First-principles data

Task: estimate the DD-PBE0 result for zinc silicon nitride (ZnSiN<sub>2</sub>) (P3m1, No. 156) (-0.75% axial strain in the [11-20] direction).
Answer: calculated direct band gap 2.119 eV

Q: What does PBEsol+D3(BJ) give for ordered AlAs<sub>0.75</sub>Sb<sub>0.25</sub> (Pmm2, No. 25) (at a pressure of 1.5 GPa)?
A: The calculated direct band gap is 0.758 eV.

Q: What does B3LYP give for WO3 (P-421m) (+0.75% biaxial strain in the (001) plane)?
A: The calculated direct band gap is 3.119 eV.
When unstrained WO3 (P21/c) is measured, the smallest direct gap is 3.5 eV (direct optical gap, photoelectrochemical).

Task: estimate the DD-RSH-CAM result for InAl3P3As (Amm2).
Answer: calculated direct band gap 1.829 eV

Q: What does SCAN+rVV10 give for HfIrAs (F-43m) (on the lattice of TiIrAs)?
A: The calculated direct band gap is 0.366 eV.

Q: What does DFT-PBEsol give for RbNaLiP (R3m, No. 160) (lattice parameters set to RbNaLiAs values) (remark: doubtful: the gap is so narrow that the bands may be crossed or inverted)?
A: The calculated direct band gap is 0.096 eV.

Q: What does r²SCAN+D4 give for BeCu2SiS4 (I-42m)?
A: The calculated direct band gap is 2.046 eV.

Q: What does DFT-HSE06 give for MoBr<sub>6</sub> (R-3, No. 148) (at a pressure of 8 GPa)?
A: The calculated direct band gap is 0.224 eV.

Task: estimate the rSCAN result for Ga<sub>2</sub>AlN<sub>3</sub> (P3m1, No. 156).
Answer: calculated direct band gap 2.953 eV
Experimentally, Ga2AlN3 (alloy, P63mc) has a band gap of 4.09 eV (film, photoluminescence peak).

Task: estimate the HSE06+D3(BJ) result for InGaSSe (P3m1, No. 156) (+1.5% (0001) biaxial strain, out-of-plane dimension fixed).
Answer: calculated direct band gap 1.190 eV

Q: What does DD-r²SCANH give for Ga<sub>2</sub>SnSi<sub>3</sub>O<sub>11</sub> (P1, No. 1)?
A: The calculated direct band gap is 6.726 eV.

Q: What does DFT-r2SCAN give for ScKF<sub>4</sub> (P4/mmm, No. 123)?
A: The calculated direct band gap is 5.814 eV.

Task: estimate the HISS+SOC result for SnTeS4 (C2/m).
Answer: calculated direct band gap 1.542 eV

Q: What does B3LYP give for CsCdP (P63/mmc)?
A: The calculated direct band gap is 1.227 eV.

Task: estimate the DFT-HSE06 result for LiAgGa2Te4 (I-42m).
Answer: calculated direct band gap 1.087 eV

Task: estimate the DFT-r2SCAN result for Rb<sub>2</sub>Te<sub>5</sub> (C2/m, No. 12) (lattice parameters set to Cs<sub>2</sub>Te<sub>5</sub> values).
Answer: calculated direct band gap 1.003 eV